DFT results

crystal	space group	case	method	result	observed
rhombohedral Lu2W3O12	R3, No. 146	-	r²SCAN	calculated band gap 4.91 eV	-
tetragonal Mg2ZnGa	I4/mcm, No. 140	-	r²SCAN	ratio of the second-greatest to the greatest of the three principal plasma energies 1; share of sunlight that a flat surface absorbs 15 %; transmittance of daylight through a film 10 nm thick 17 %; plasmonic quality −ε1/ε2 at 532 nm 1.90; reflectance at 532 nm 84 %; contrast of the reflectance between polarisations at 532 nm 4 points	-
monoclinic AlS	P2/m, No. 10	-	HSE	calculated band gap 2.62 eV	-
hexagonal Hf3Ti2BeSb3	P6_3/mcm, No. 193	no spin	r2SCAN+rVV10	shear modulus 91.5 GPa; Young's modulus 224 GPa	-
hexagonal LiBeP	P6_3mc, No. 186	-	r2SCAN+rVV10	energy of formation -0.59 eV/atom	-
TcC	I41md	-	r²SCAN	bulk modulus 387 GPa	-
D03 Ta3W	-	(331) surface plane	r²SCAN	surface energy 3.02 J/m2	-
rhombohedral CsKSb	R-3m, No. 166	-	r2SCAN+rVV10	bulk modulus 15 GPa	-
rhombohedral BiTeI	R-3m, No. 166	-	r2SCAN+rVV10	bulk modulus 20 GPa	BiTeI (P3m1): bulk modulus = 20.5 GPa (third-order Birch-Murnaghan fit)
monoclinic Gd3BiO3	C2/m, No. 12	-	r²SCAN	largest atomic moment 6.86 μB; magnetisation 0.00 T; lead of parallel spins over the best other order -9 meV per magnetic atom	-
trigonal PdGe2O6	P-31m, No. 162	temperature: 300	Boltzmann equation in r2SCAN	mean lattice thermal conductivity in r2SCAN at 300 K 37.7 W/(m K); lattice thermal conductivity in its worst direction at 300 K by the Boltzmann equation in r2SCAN 36.82 W/(m K); ratio of the best direction's lattice thermal conductivity to the worst's at 300 K by the Boltzmann equation in r2SCAN 1.07; mean width of the phonons, as a share of their frequency, at 300 K by the Boltzmann equation in r2SCAN 0.72 %; share of the lattice thermal conductivity that is tunnelling between modes at 300 K by the Boltzmann equation in r2SCAN 1.01 %	-
CeCmO4	R-3m	-	HSE	calculated band gap 0.43 eV	-
monoclinic Bi3Ni2Sb3O14	C2, No. 5	-	r2SCAN+U	net moment 0.00 μB/atom	-
RbAlSi7P2	P21/m	-	HSE	net moment 0.00 μB/atom	-
cubic DyLu3Hg4	Im-3m, No. 229	-	GGA-PBEsol	shear modulus 27 GPa; Young's modulus 73 GPa	-
monoclinic Mg2MnAu3Sb3	P2_1/c, No. 14	-	r²SCAN	net moment 0.00 μB/atom	-
triclinic TlNbI3Br2Cl	P1, No. 1	-	G0W0 with spin-orbit coupling	calculated band gap 1.68 eV	-
tetragonal SrTiPd2Sb2	I-42d, No. 122	temperature: 300	r²SCAN	lattice thermal conductivity along c at 300 K by the Boltzmann equation in r2SCAN 1.59 W/(m K)	-
tetragonal LiPd2Ga	P4/mmm, No. 123	-	r²SCAN	phonon-limited resistivity at 300 K 7.3 μΩ cm	-
monoclinic Ag2HgSiTe2Se2	C2, No. 5	-	r2SCAN+rVV10	bulk modulus 35 GPa	-
rhombohedral Nd3Th4N7	R3, No. 146	-	r²SCAN	bulk modulus 167 GPa	-
orthorhombic OsSn2	Cmce, No. 64	-	r²SCAN	energy of formation 0.21 eV/atom	-
rhombohedral Cs2BaW2O8	R-3m, No. 166	-	HSE	calculated band gap 6.51 eV	-
Cs3In2As3	C2/m	-	r2SCAN+rVV10	bulk modulus 18 GPa	-